Simulation summary

LDA+SOC gives VMo₅Al₂ (space group P4̄m2) (remark: doubtful: it includes the strain energy of another functional's geometry) an energy of formation of -0.25 eV/atom.

In experiments on MgGeO3 (R-3), the volume is 9.67 Å³/atom (diffraction). DFT-r2SCAN gives ilmenite-type magnesium metagermanate a volume of 9.7 Å³/atom.

LAK gives LaZrB₄ (space group P6/mmm) a density of states within about 0.2 eV of the Fermi level of 0.267 states/eV per atom.

DFT-r2SCAN predicts that Al2C3N6 (space group R-3c) has a mean electron mass of 0.95 m_e.

WC predicts that TiNbZn₂ (space group P4/mmm) (uniaxially strained by +2% along [100], zero transverse strain) has a theoretical band gap of 0.00 eV.

PBEsol+DMFT gives TiTaSb (space group I4/mmm) a largest lasting moment of a d shell in the paramagnet of 0.218 μB, a largest instantaneous moment of a d shell of 1.689 μB and a mass enhancement of the quasiparticles of 1.220.

PET-MAD-S 1.6+D3(BJ) (machine-learned potential) gives Rb₄AgH₅ (space group R3̄m) a lowest optical phonon at the zone centre (negative if imaginary) of -386.3 cm⁻¹.

DFT-PBEsol gives KNaAl2Po3Te (space group C2) a mean electron mass of 0.27 m_e.

DFT-r2SCAN predicts that HfNbC₂ (space group R3̄m) (+3% equibiaxial strain in (112̄0)) has a volume of 12.4 Å³/atom.

WC gives FeNi4 (space group Immm) (+3% biaxial strain in the (100) plane, other dimensions held) a density of states within about 0.2 eV of the Fermi level of 1.241 states/eV per atom, a spin polarisation near the Fermi level of -73.29 % and a largest spin moment on one atom of 2.781 μB.

DFT-r2SCAN gives CaYCuAg (space group F4̄3m) an electron-phonon coupling constant λ of 0.489 and an electrons' mean free path at 300 K of 6.012 nm.

PBEsol+DMFT predicts that Ti₂AgAl₃ (space group Cmmm) (+0.75% equibiaxial strain in (010)) has a largest lasting moment of a d shell in the paramagnet of 0.192 μB, a largest instantaneous moment of a d shell of 1.662 μB and a mass enhancement of the quasiparticles of 1.191.

DFT-r2SCAN gives SrLaIr4 (space group F-43m) a bulk modulus of 174 GPa.

DFT-r2SCAN predicts that Cd₂GeSiAs₄ (space group I4̄) (at 3 GPa) (remark: without LO-TO splitting) has a top optical phonon of 397 cm-1.

DFT-r2SCAN predicts that Lu₆As₂PSb₃ (space group C2/m) has an elastic Debye temperature of 275.5 K.

DFT-r2SCAN predicts that Sc2ZrN3 (space group Immm) has a lattice constant a of 3.203 Å, a lattice constant b of 4.516 Å, a lattice constant c of 9.605 Å, a density of 5.334 g/cm³, a mean distance to the nearest neighbour of 2.258 Å and a shortest distance from N to its first shell of neighbours of 2.258 Å.